Computed values

- VNbO4 in C2/m: hybrid DFT (HSE06) theoretical bandgap 2.7 eV
- W2S3Te in Cm, 2D slab, number of layers: 1: r²SCAN-L theoretical bandgap 1.6 eV
- BaRh2F12 in P-1: DFT (LDA) theoretical bandgap 0.0 eV
- CsAuTeSe2 in C2/c, (001) surface, 3.6 Å film: hybrid DFT (HSE06) theoretical bandgap 2.7 eV
- (001)-oriented Mg8Ga surface in I4/mmm, slab thickness = 6.6 Å: DFT (PBEsol) theoretical bandgap 0.0 eV
- Rh4CuAl5 in P4/mmm, (101) surface, 11.6 Å film: hybrid DFT (HSE06) theoretical bandgap 0.0 eV
- (001)-oriented Ir6CoGa5 surface in Immm, slab thickness = 19.1 Å: hybrid DFT (HSE06) theoretical bandgap 0.0 eV
- Zr3TiTa6Si8 in P1: DFT (r2SCAN) theoretical bandgap 0.0 eV
- (100)-oriented Ca2BiF surface in P2_1/c, slab thickness = 8.8 Å: hybrid DFT (HSE06) theoretical bandgap 1.2 eV
- manganese monogermanide (MnGe) in P6/mmm: r²SCAN+rVV10 theoretical bandgap 0.0 eV; vs observed: MnGe (P213): band gap = 0 eV (a metal, no gap)
- (10-11)-oriented Ag6Cu surface in R-3, slab thickness = 14.2 Å: MGGAC theoretical bandgap 0.0 eV
- (100)-oriented TaW2Mo8 surface in C2/m, slab thickness = 11.2 Å: r²SCAN+SOC theoretical bandgap 0.0 eV
- copper(II) hexafluorozirconate (CuZrF6) in C2/m, (001) surface plane, slab thickness = 8.3 Å: hybrid DFT (HSE06) (remark: doubtful) theoretical bandgap 4.8 eV
- VCu4Ru4 in I4/mmm: HSE03 theoretical bandgap 0.0 eV
- TlO3Cl in R3m, (11-20) surface, 6.0 Å film: DFT (LDA) theoretical bandgap 4.3 eV
- (110)-oriented Pt2Ni3 surface in I4/mmm, slab thickness = 3.8 Å: hybrid DFT (HSE06) theoretical bandgap 0.0 eV
- Ir4Al, film, in (100) orientation,, ~9 Å slab cut parallel to {310} of the cubic parent structure, with Cu occupying the outermost Ir sites: HSE12s theoretical bandgap 0.0 eV
- Nb3Ru4Cu in I4/mmm: HISS theoretical bandgap 0.0 eV
- (11-20)-oriented ZnNbF6 surface in P312, slab thickness = 7.5 Å: hybrid DFT (HSE06) theoretical bandgap 0.0 eV
- (110)-oriented BaSrPt surface in F-43m, slab thickness = 10.5 Å: DFT (PBEsol) theoretical bandgap 0.0 eV
- Ba2Sr2Se3Te in Pmmm: hybrid DFT (HSE06) theoretical bandgap 2.6 eV
- (100)-oriented Ba2InO3Br surface in P4/nmm, slab thickness = 4.2 Å: N12-SX theoretical bandgap 2.8 eV
- MnFeAl2 in I-4m2, (100) surface, 3.6 Å film: PBEsol+SOC theoretical bandgap 0.0 eV
- Ag2SiSeTe2 in Cmc2_1: HISS theoretical bandgap 1.5 eV
- GdHg, (110) film, about 13 Å thick, with La for the outermost Gd: hybrid DFT (HSE06) theoretical bandgap 0.0 eV
- Ba6Sr5Ca in C2/m: WC theoretical bandgap 0.0 eV
- ReMoVSe5Te in Cm: PBEsol+DMFT theoretical bandgap 0.6 eV
- Hf3NbCN2 in Imm2, (010) surface, 9.0 Å film: DFT (r2SCAN) theoretical bandgap 0.0 eV
- (11-20)-oriented MgBeZnTe3 surface in P3m1, slab thickness = 4.2 Å: DFT (PBEsol) theoretical bandgap 2.1 eV
- (110)-oriented PtAuAgZn surface in P4mm, slab thickness = 8.1 Å: HSEsol+SOC theoretical bandgap 0.0 eV
- Pt3Cu in P4/mmm, (110) surface, 9.7 Å film: hybrid DFT (HSE06) theoretical bandgap 0.0 eV
- (010)-oriented TlCNS surface in Pbcm, slab thickness = 6.7 Å: hybrid DFT (HSE06) theoretical bandgap 3.2 eV